First-principles data

Compound, Space group, System, Functional, Remark, Result, lab value
InGaAsSb, Pmm2, under -1.5% of biaxial strain in the (001) plane ({001} on the underlying tetragonal axes), PW91, -, theoretical gap between the highest occupied and lowest unoccupied levels 0.000 eV, -
Ti4MoN5, C2/m, "S substituting for N (next to 2 Mo and 4 Ti), 1 in 15", DFT (LDA), -, electronic DOS in a window of about ±0.4 eV centered on the Fermi energy 0.418 states/eV per atom, -
tetragonal InTe(1 0 0) surface, I4/mcm, 12.9 Å thick film, DFT-PBE, -, mean distance to the closest neighbouring atom 3.020 Å; geometric slab thickness excluding atomic radii 11.69 Å; shortest nearest-neighbor distance 2.825 Å, -
NbN, I41md, -, PET-OMat-S (machine-learned potential), -, cell volume per atom 11.1 Å^3/atom, NbN (Fm-3m): volume = 10.57 Å³/atom (diffraction)
ordered FeSn₀.₅Ge₀.₅, P6̄m2, -, DFT-PBEsol, -, formation energy -0.09 eV per atom, -
ordered PtGe₀.₅Si₀.₅(1 0 0) surface, Pmma, 9.9 Å thick film, RPBE, -, work function φ 4.56 eV, -
ordered In₀.₅Ga₀.₅Bi, R3̄m, -, DFT-r2SCAN, doubtful: it includes the strain energy of another functional's geometry, formation energy 0.10 eV per atom, -
SnTiPb₂O₆, I4mm, "neutral vacancy on the lead sublattice, 30-atom simulation cell, with respect to the elemental phases", DFT-PBEsol, -, ΔEf 4.72 eV, -